Calculated properties

[r2SCAN] FeGa2S4 (space group P-42m), on the lattice of FeGa2Se4: lowest optical phonon at the zone centre (negative if imaginary) = 107.2 cm⁻¹
[RPA@r²SCAN] ordered Hf0.5Zr0.5S2 (space group P-3m1, #164): formation energy = -1.82 eV per atom
[vdW-DF-cx] CsZnAs (space group P63/mmc): volume = 29.7 Å³ per atom
[PBEsol] TaHfSi2CGe3 (space group Cm, #8): elastic Debye temperature = 251.8 K
[PET-OMAD-S (machine-learned potential)] CoGaSn (space group F-43m): volume = 16.7 Å³ per atom
[r2SCAN] TiNbSi (space group P4/nmm): calculated band gap = 0.00 eV
[PBEsol] AuKBr2 (space group P6_3/mmc, #194): volume = 44.2 Å³ per atom
[r²SCAN+D3(BJ)] wurtzite-derived Mg2PN3: volume = 10.6 Å³ per atom; vs experiment: volume = 10.87 Å³/atom (diffraction)
[PET-OMat-S (machine-learned potential)] ZrPtPdZn (space group I-4m2): formation energy = -0.80 eV per atom
[PBEsol] LaPdNiP2 (space group I-4m2): bulk modulus = 142 GPa
[HSE06] TaSrO3 (space group Imma, #74): formation energy = -2.91 eV per atom
[PBEsol+D3(BJ)] NaCl2 (space group I4/mmm, #139) (remark: without LO-TO splitting): highest zone-center phonon = 394 cm⁻¹
[N12] Hf2MoN (space group Immm): volume = 15.6 Å³ per atom
[r²SCAN+SOC] PtPdTe10 (space group P-1, #2): density of states within about 0.4 eV of the Fermi level = 0.412 states/eV per atom
[r2SCAN] strontium aluminate (space group C2, #5), +1.5% isotropic strain within the (010) plane: lowest optical phonon at the zone centre (negative if imaginary) = 77.63 cm⁻¹, mean electronic relative permittivity = 2.742, long-wavelength refractive index (mean over directions) = 1.656; vs experiment: unstrained SrAl2O4 (P21): refractive index = 1.649 (at 589 nm, least principal value)
[HSE06] GaInAsSb (space group R3m, #160): density of states within about 0.2 eV of the Fermi level = 0.030 states/eV per atom
[vdW-DF-cx] BiTl4Sb3 (space group I4/mmm, #139), fixed In4BiSb3 cell: calculated band gap = 0.00 eV
[M06-2X] ordered ZnS0.75Se0.25 (space group Pmn2_1, #31): calculated smallest direct gap = 6.041 eV
[PET-OMat-S (machine-learned potential)] VGa (space group Cmcm): volume = 14.3 Å³ per atom
[PBEsol] Al2GaInN4 (space group Amm2, #38): transverse speed of sound in a polycrystal = 4.199 km/s, elastic Debye temperature = 610.9 K
[r²SCAN+rVV10] WNbCrN3 (space group P3m1, #156) (remark: not the ground state; doubtful): formation energy = -0.69 eV per atom
[rVV10] PtMnSe4 (space group P-1, #2): magnetic moment = 0.00 μB per atom
[HISS] VTa5 (space group Cmmm, #65), +1.5% isotropic strain within the (010) plane: density of states within about 0.2 eV of the Fermi level = 0.943 states/eV per atom, energy relative to the unstrained cell = 7.532 meV/atom, mean in-plane stress, positive in tension = 3.540 GPa
[HSEsol] ScAg2Zn3 (space group P6/mmm), on the lattice of ScPd2Zn3: calculated band gap = 0.00 eV